First-principles data

Se (No. 152), at 1.5 GPa by PBE+D3(BJ) → volume per atom 23 Å^3/atom [experimental value: Se (P3121) at ambient pressure: volume = 26.10 Å³/atom (diffraction)]
vanadium niobium molybdenum oxide V2NbMoO8 (No. 65), +1.6% uniaxial strain along [001] by PET-OMat-S (machine-learned potential) (remark: doubtful: it relaxed to a cell whose proportions differ from the given one's by over 8%) → strain-induced change in total energy 4.016 meV atom⁻¹, uniaxial stress (+ tensile, − compressive) 5.192 GPa
Sb4AlGaN3P3 (No. 156) by PET-OMat-S (machine-learned potential) → E_form 0.2 eV atom⁻¹
BiPS3, ultrathin sheet by DFT-PBE → average nearest-neighbor distance 2.347 Å, vertical distance between the top and bottom atoms 6.739 Å, lattice parameter a 3.662 Å, unit-cell parameter b 13.61 Å, mean bond length between the P site and its 3 nearest neighbours 2.245 Å
Ru2Ni2Cu intermetallic (No. 12) by DFT-PBEsol → min. Ni–1NN distance 2.465 Å, longest Ni bond length in the first coordination shell 2.642 Å
CsPt2Te3 (R-3m) by PET-OMat-S+D3(BJ) (machine-learned potential) → compression modulus 24 GPa
iridium ruthenium platinum silicide Ir3Ru2PtSi3 (No. 38) by DFT-PBE → calculated band-gap energy 0.0 eV
copper cadmium tin oxide Cu2CdSnO4 (No. 164), at 16 GPa by PBEsol+D3(BJ) → magnetic moment 0.0 μB/atom
Ag3Cu3Sn2 intermetallic (No. 6), -1.5% uniaxial strain along [010] by PET-OMAD-S (machine-learned potential) → volume per atom 16 Å^3/atom
EuGe2-type CaSi2, -2.25% biaxial strain in the (11-20) plane by DFT (LDA) → calculated band-gap energy 0.0 eV [experimental value: unstrained CaSi2 (3-layer polytype, R-3m): band gap = 0 eV (metallic, no gap)]
Ta2O5 (Cmmm) by DFT-PBEsol → E_form -2.9 eV atom⁻¹ [experimental value: Ta2O5 (β, orthorhombic): formation enthalpy = -2047.3 kJ/mol]
hafnium tin nitride Hf5SnN6 (No. 12), +2.4% biaxial strain in the (010) plane by DFT-PBEsol → longest Hf bond length in the first coordination shell 2.365 Å, relative change in the (010) interplanar spacing -1.627 %
body-centered cubic Mg by DFT-PBEsol → ρ 1.799 g/cm³, average nearest-neighbor distance 3.077 Å, lattice parameter a 3.553 Å, mean bond length between the Mg site and its 8 nearest neighbours 3.077 Å [experimental value: Mg (P63/mmc): density = 1.74 g/cm³ (cast)]
GeSi2 (No. 164) by MACE-MPA-0 (machine-learned potential) (remark: without LO-TO splitting) → top zone-centre optical mode 416 cm^-1
GaInAsSb (No. 156) by DFT-PBE → E_form -0.2 eV atom⁻¹
MnFe2Au intermetallic (No. 25) by DFT-PBE (remark: not the ground state) → ρ 10.84 g/cm³, average nearest-neighbor distance 2.563 Å, lattice parameter a 2.999 Å, unit-cell parameter b 3.035 Å, lattice parameter c 6.120 Å, avg. 1NN shell distance (Fe site) 2.692 Å
HfSi (Cmmm), on the lattice of TiSi by DFT-r2SCAN → DOS within ~0.2 eV of EF 0.297 states/eV per atom, average electron speed at the Fermi level 7.294 10⁵ m/s, GH 100.9 GPa, E_Hill 267.0 GPa, VRH Poisson's ratio 0.324, polycrystalline P-wave velocity 5.703 km/s
scandium indium nitride Sc3InN4 (No. 12), -3% biaxial strain in the (001) plane, other dimensions held by DFT-PBE → average nearest-neighbor distance 2.201 Å, min. N–1NN distance 2.178 Å, longest N bond length in the first coordination shell 2.339 Å
Ti7NiSi8 (Pm) by PET-OMat-S (machine-learned potential) → E_form -0.7 eV atom⁻¹
Co2Pt2PdNi intermetallic (No. 12), +0.5% biaxial strain in the (001) plane by DFT-PBE → magnetic moment 0.9 μB/atom
magnesium zinc sulfide MgZn3S4 (No. 6) by DFT-PBEsol → volume per atom 20 Å^3/atom
RhCo11 intermetallic (No. 25), at 5 GPa by DFT-PBEsol → longest Co bond length in the first coordination shell 2.507 Å, ΔV/V0 -1.994 %
wurtzite CdO, -2% biaxial strain in the (11-20) plane by DFT-PBE → volume per atom 17 Å^3/atom [experimental value: unstrained CdO (Fm-3m): volume = 12.95 Å³/atom (diffraction)]
InGaO3 (Cm) by DFT-PBE → lattice parameter a 12.55 Å, unit-cell parameter b 3.222 Å, lattice parameter c 6.429 Å, ρ 6.175 g/cm³, average nearest-neighbor distance 1.975 Å, ∠(a, c) of the conventional cell 105.8 deg
Y2CdO4 (I4/mmm), at 4 GPa by DFT-PBE (remark: doubtful: so small a gap may close between the k-points) → calculated band-gap energy 0.1 eV
indium gallium yttrium nitride In2GaYN4 (No. 82) by SevenNet-l3i5 (machine-learned potential) → minimum optical phonon frequency ω_min at the Γ point (imaginary modes negative) 123.4 cm^-1
Ga2TeSe (No. 164), -2.4% uniaxial strain along [0001] by MACE-MPA-0+D3(BJ) (machine-learned potential) → minimum optical phonon frequency ω_min at the Γ point (imaginary modes negative) 23.54 cm^-1
TiV2Ni9 intermetallic (No. 166) by DFT-PBE → E_form -0.3 eV atom⁻¹
MgGeO3 (Cm) by MACE-MPA-0 (machine-learned potential) → volume per atom 11 Å^3/atom [experimental value: MgGeO3 (C2/c): volume = 10.88 Å³/atom (293 K, diffraction)]
Sc2InAlN4 (Pmmm) by PET-MAD-S 1.6 (machine-learned potential) → compression modulus 203 GPa
Ge3N4 (I-43d), -1.2% uniaxial strain along [110] by DFT-PBEsol → ρ 5.784 g/cm³, average nearest-neighbor distance 1.844 Å, min. N–1NN distance 1.842 Å, longest N bond length in the first coordination shell 1.849 Å, avg. transverse strain εT 0.340 % [experimental value: unstrained Ge3N4 (rhombohedral, R-3): density = 5.25 g/cm³ (pycnometry)]
cobalt silicide CoSi (No. 59) by DFT-PBE → magnetic moment 0.2 μB/atom